With r2SCAN+rVV10+SOC, we obtain for a (010) slab of titanium niobium boride TiNbB2 in Amm2 (thickness t = 6.5 Å) an average DOS within approximately ±0.2 eV of the Fermi level of 0.665 states/eV per atom.

With r2SCAN+D3(BJ), we obtain for a slab model of the (100) surface of magnesium zinc telluride MgZn2Te3 (parent-cubic {110} orientation, thickness of about 11 Å, with replacement of the outermost tellurium by oxygen) an ionization potential (IP) of 4.19 eV.

Calculations on W_{Ta} (site 2 of 2) in nickel titanium tantalum oxide NiTiTa2O8 in Imm2 (1/6 substitution) with PBE yield a lattice constant a of 6.680 Å, a lattice parameter b of 6.715 Å, a unit-cell parameter c of 6.039 Å, an average distance from the dopant site to its 6 nearest neighbors of 1.950 Å and a relative change in mean atomic volume of -0.465 %.

Calculations on a (11-20) slab of indium gallium nitride InGaN2 in P3m1 (thickness t = 8.3 Å) with HSE06@PBE yield a calculated Eg of 1.78 eV. When In0.5Ga0.5N (alloy, wurtzite, P63mc) is measured, the band gap is 1.75 eV (film, 295 K, optical absorption).

Calculations on Cu substituting for Zn (site 1 of 3) in CdZn5O6 in Pmm2 (1 in 10) with vdW-DF-cx yield a net μ_spin per cell of 1.032 μ_B and a maximum site-projected spin moment of 0.548 μ_B.

Calculations on neutral H_{i} in magnesium zinc oxide MgZnO2 in Amm2 (in-plane strain: -0.5% biaxial, plane: (10-10), cell size: 32 atoms, μi = μi(pure element)) with PBE (remark: doubtful: it includes the strain energy of another functional's geometry) yield a ΔEf of 2.14 eV.

Calculations on the (11-20) surface of AlBNP in P3m1 (9.5 Å film) with HSE06@PBE yield a calculated smallest direct gap of 2.398 eV.

Calculations on a (11-20) slab of Zr2CSn MAX phase in P63/mmc (thickness t = 8.4 Å) with PBE yield a work function Φ of 3.46 eV.

With PBE, we obtain for the (100) surface of Cu3Si in I4/mmm (7.2 Å film) an average DOS within approximately ±0.2 eV of the Fermi level of 0.253 states/eV per atom.

Calculations on VSnS2Se2 in Pm with PBE+D3(BJ) yield an average DOS within approximately ±0.2 eV of the Fermi level of 0.472 states/eV per atom, a spin polarization near EF of 49.27 % and a maximum site-projected spin moment of 0.828 μ_B.

With PBEsol, we obtain for the (010) surface of CrTaO4 in Cmmm (13.1 Å film) a magnetization M of 0.50 μB/atom.

With r2SCAN+D4, we obtain for a slab model of the (110) surface of indium arsenide (thickness ~9 Å, P replacing the outermost As atoms) an electron affinity (EA) of 4.09 eV.